First-principles data

| Compound | Symmetry | System | Functional | Remark | Result | measured |
|---|---|---|---|---|---|---|
| Al1 Cr1 F6 | R-3, #148 | - | r2SCAN meta-GGA | - | magnetization M 0.38 μB per atom | - |
| B2 C2 Mg1 | I4/mcm, #140 | - | DFT-LDA | - | ΔHf -0.02 eV atom⁻¹ | - |
| Ba2 Ge1 I6 | R-3m, #166 | - | HSE06+D3(BJ) | - | volume per atom 43.1 Å³/atom | - |
| ZrPdAl2 | Cmcm | - | MS2 | doubtful: it includes the strain energy of another functional's geometry | ΔHf -0.75 eV atom⁻¹ | - |
| In1 N4 Sc2 Y1 | Cmmm, #65 | -0.5% isotropic strain within the (001) plane | PET-OMAD-S (machine-learned potential) | - | volume per atom 12.2 Å³/atom | - |
| Sr2Y2AgAuSe2Te4 | Amm2 | - | WC | - | theoretical E_gap 0.83 eV | - |
| Si7 Sn1 | R3m, #160 | -3% equibiaxial strain in (0001), other strain components zero | PET-MAD-S 1.6 (machine-learned potential) | - | strain energy 25.20 meV per atom; mean biaxial stress (tension positive) -6.595 GPa | - |
| Rh1 Ta1 | P4/mmm, #123 | - | r²SCAN+rVV10 | - | DOS near EF (about ±0.2 eV) 0.707 states/eV per atom; average Fermi velocity 6.550 10⁵ m/s | - |
| LiF | I4/mmm | - | vdW-DF3-opt2 | - | volume per atom 10.5 Å³/atom | LiF (Fm-3m): volume = 8.17 Å³/atom (diffraction) |
| Ba1 Cu2 Pt3 | P6/mmm, #191 | - | r2SCAN meta-GGA | - | volume per atom 18.0 Å³/atom | - |
| Na2 Nb1 O4 Rb1 | I-42m, #121 | - | r2SCAN meta-GGA | - | CBM effective mass 0.66 m0 | - |
| 4H-silicon carbide | - | +1% isotropic strain within the (10-10) plane | HSE03 | - | theoretical smallest direct gap 4.108 eV | unstrained SiC (3C, F-43m): smallest direct gap = 6.0 eV (298 K) |
| Mo1 W1 Zr2 | P4mm, #99 | - | HSE06 hybrid DFT | doubtful | average Fermi velocity 4.118 10⁵ m/s | - |
| SrLu2S2H4 | I4/mmm | +1% uniaxial strain along [100] | GGA-PBEsol | without LO-TO splitting | highest optical phonon frequency at Γ 1095 cm⁻¹ | - |
| Au2 Ca1 S3 Sn1 Te1 | Cm, #8 | - | r²SCAN+SOC | doubtful: it includes the strain energy of another functional's geometry | ΔHf -0.62 eV atom⁻¹ | - |
| Bi2 O4 Sr1 | C2/m, #12 | uniaxial ε_[001] = +2%, ε⊥ = 0 | RS-DDH+SOC | - | theoretical smallest direct gap 4.218 eV | - |
| zinc-blende cadmium sulfide | F-43m, #216 | - | r²SCAN+D3(BJ) | - | theoretical E_gap 1.50 eV | band gap = 2.42 eV (sphalerite, 298 K) |
| S1 Te5 Zr3 | P3m1, #156 | - | r²SCAN+rVV10 | - | elastic stiffness c33 35.77 GPa; elastic stiffness c44 12.70 GPa; Poisson's ratio (Hill) 0.216 | - |
| Bi1 Ca1 Zn1 | I4/mmm, #139 | - | TPSS | - | DOS near EF (about ±0.2 eV) 0.289 states/eV per atom | - |
| Br1 Cs1 O6 Pd1 | P312, #149 | fixed CsPdO6I cell | HSE06 hybrid DFT | - | lowest zone-center optical phonon frequency (negative if imaginary) 44.70 cm⁻¹ | - |
| LaHfAs2 | R-3m | - | optB88-vdW | - | ΔHf -1.31 eV atom⁻¹ | - |
| SnSi2Ge3 | I-4m2 | +2% uniaxial strain along [001] | r²SCAN-L | - | theoretical E_gap 0.40 eV | - |
| Hg1 Mg3 S3 Te1 | R3m, #160 | - | SevenNet-l3i5 (machine-learned potential) | - | polycrystalline shear modulus in the Voigt-Reuss-Hill approximation 14.89 GPa; polycrystalline Young's modulus (Hill) 40.37 GPa; elastic stiffness c11 69.01 GPa; elastic stiffness c12 36.38 GPa; elastic stiffness c13 33.22 GPa; elastic stiffness c33 74.91 GPa | - |
| Hf2 Pt1 S8 Zr1 | C2/m, #12 | - | mTASK | - | theoretical smallest direct gap 1.560 eV | - |